DFT results

RhCuSi [Pnma] by DFT (r2SCAN) -> heat of formation -0.48 eV per atom
Nb₄CoSi [P4/mcc], spin-orbit: if heavy by linear response in r2SCAN -> electron-phonon coupling parameter λel-ph 0.73
Sc₄Nb₄C₃N₅ [R-3m] by DFT (r2SCAN) -> heat of formation -1.50 eV per atom
Ba7Sn4Sb3O21 [R-3m] by r2SCAN+rVV10 -> bulk elastic modulus 154 GPa
HfTa₂Sb [P4₂/mmc] by r2SCAN+rVV10 -> mass per unit volume 14.48 g/cc, energy relative to competing phases 156 meV per atom, cohesive energy Ec 6.72 eV per atom, D(EF) 0.94 per eV per atom
Na₃Se₄ [Pm] by r2SCAN+rVV10 -> heat of formation -0.83 eV per atom
Pt₃Zn₂Ga [Pmmm], spin-orbit: if heavy by the Boltzmann equation for a metal (on r2SCAN's electron-phonon coupling, with PBEsol's spin-orbit correction) -> phonon-limited electrical resistivity at 300 K (r2SCAN, including any spin-orbit correction) 6.67 μΩ cm, smallest principal value of the phonon-limited resistivity tensor at 300 K 4.84 μΩ cm, resistivity anisotropy ρ_max/ρ_min 1.84, r2SCAN electron mean free path at 300 K, including any spin-orbit correction 22.1 nm, r2SCAN Drude scattering time τ of electrons at 300 K, including any SOC correction 15.6 fs, ρ(300 K) for 8 nm × 8 nm wire (r2SCAN, SOC-corrected where applicable) 14.9 μΩ cm
BiAuO₃ [Pbcm] by DFT (r2SCAN) -> heat of formation -0.76 eV per atom
AgCuSiTe₃ [Cc] by r2SCAN+rVV10 -> modulus of elasticity in shear 20 GPa, Young modulus 55 GPa
CuAuBe₂ [Fm-3m] by DFT (r2SCAN) -> total magnetic moment per atom 0.00 μ_B/atom
PbGe₅O₁₂ [P-31m] by DFT (r2SCAN) -> modulus of elasticity in shear 118 GPa, Young modulus 299 GPa
Ta₃MnFe₄Sb₄ [P-43m] by DFT (r2SCAN) -> total magnetic moment per atom 0.00 μ_B/atom
PbMg₂V₂O₈ [I4₁cd], temperature: 300 by Boltzmann equation in PET-MAD, on a structure that the potential relaxed and DFT didn't -> relative coherence contribution to the lattice thermal conductivity at 300 K (BTE, machine-learned potential) 28.62 %, 4-phonon scattering normalised by total scattering for heat-transporting modes at 300 K (phonon Boltzmann equation, MLFF) 4.7 %, Λ50 at 300 K (phonon BTE, MLIP) 40.8 nm, κph(300 K) along a from Boltzmann transport with a machine-learned force field 1.98 W/mK, lattice thermal conductivity κb at 300 K from BTE calculations with an ML potential 1.98 W/mK, c-axis lattice thermal conductivity at 300 K from the Boltzmann transport equation with a machine-learned potential 2.73 W/mK
CaTa₃ON₅ [Ama2], (122) facet by DFT (r2SCAN) (remark: may be polar) -> specific surface energy 1.58 J/m²
GeSe [Cmcm] by r2SCAN+D4 -> volume 26.5 Å³ per atom; vs experiment: GeSe (Pnma): volume = 22.91 Å³/atom (diffraction)
BaBi₃O₄SeI [P4/nmm] by DFT (r2SCAN) -> volume 21.8 Å³ per atom
Cs₆ZnTl₆Sn₆ [R-3], (0001) facet by DFT (PBEsol) (remark: perhaps lowered by a distortion) -> specific surface energy 0.14 J/m²
Hf₄TeS [P-3m1] by DFT (r2SCAN) -> total magnetic moment per atom 0.00 μ_B/atom
CuAuAl2Te4 [I-4], temperature: 300, bands: hse06, carriers: electrons, doping: 19 by AMSET without the carriers' screening of phonons (r2SCAN's bands fitted to HSE06's, with spin-orbit coupling) -> electron mobility at 300 K (AMSET) 1097 cm²/(V s), AMSET-calculated n-type mobility at 300 K along the axis with the second-highest mobility 1078 cm²/(V s), POP share of the total electron scattering rate at 300 K (pure crystal) 93 %, inverse electron lifetime due to polar phonons in the impurity-free crystal at 300 K 9.9 per ps, AMSET carrier mobility at an n-type doping level of 10¹⁹ cm⁻³ and T = 300 K 346 cm²/(V s), σ (AMSET, ne = 10¹⁹ cm⁻³, T = 300 K) 555 S/cm
Nb₅SeS₄ [P-6m2] by DFT (PBEsol) -> modulus of elasticity in shear 102 GPa, Young modulus 259 GPa
Fe2O3 [C2/m] by r2SCAN+U -> calculated minimum direct energy gap 2.31 eV; vs experiment: Fe2O3 (corundum, R-3c): smallest direct gap = 2.58 eV (photoelectrochemical spectral response)
half-Heusler TaCoSn, temperature: 900, bands: hse06, carriers: holes, doping: 19 by perturbation theory (r2SCAN) -> ε_inf specified in the AMSET settings 19.4
La2Sn2O7 [Fd-3m] by DFT (r2SCAN) -> mass per unit volume 6.75 g/cc, energy relative to competing phases -120 meV per atom, cohesive energy Ec 5.93 eV per atom
Li11NiV3O10F5 [C2] by harmonic phonons (r2SCAN+U, with PBEsol+U's Born charges) -> r2SCAN+U frequency of the lowest zone-center optical mode (imaginary reported as negative) 137 cm-1, r2SCAN+U maximum zone-center phonon frequency without the nonanalytic correction 688 cm-1, r2SCAN+U frequency of the lowest cell-doubling zone-boundary phonon (imaginary modes listed as negative) 70 cm-1, imaginary soft-mode frequency from r2SCAN with a Hubbard U correction (most negative value, 0 if none) 0 cm-1, maximum phonon frequency (r2SCAN+U) 770 cm-1, average vibrational frequency from r2SCAN with a Hubbard U correction 365 cm-1